Calculated properties

YScAl2N4 (Pmm2), [100] axis strained by -4.5%, remaining dimensions unchanged | r2SCAN+rVV10 | me*: 0.35 m_0
Al3PAsSb (P3m1) | DFT-PBE | Voigt–Reuss–Hill shear modulus: 36.87 GPa | E_VRH: 92.60 GPa | c11: 117.5 GPa | c12: 37.41 GPa | c13: 32.15 GPa
CsCl-type CaPd | DFT-PBEsol (remark: doubtful) | Fermi velocity averaged over the Fermi surface: 6.385 10⁵ m/s
ordered Sn0.25Ge0.75 (P63mc) | DFT-PBE (remark: doubtful) | density of electronic states g(E) within roughly 0.2 eV on either side of the Fermi level: 0.062 states/eV per atom
IrCuAl (P3m1), same cell size and shape as CoCuAl | DFT-PBEsol | Fermi-level density of states: 0.454 states/eV per atom | Fermi velocity averaged over the Fermi surface: 5.773 10⁵ m/s
GaY3N4 (P3m1) | GW (G₀W₀@PBE) | calculated band gap Eg: 1.6 eV
ordered Zn0.5Hg0.5I2 (P-4m2) | HSE06@PBE | calculated direct band gap: 2.491 eV
FePt (R-3m) | DFT-PBEsol | density of electronic states g(E) within roughly 0.2 eV on either side of the Fermi level: 0.746 states/eV per atom | Fermi velocity averaged over the Fermi surface: 4.530 10⁵ m/s | DOS spin polarization near EF: -49.82 % | maximum spin magnetic moment on a single atom: 2.892 μB [measured: FePt (P4/mmm): ordered moment 2.8 μB (for Fe)]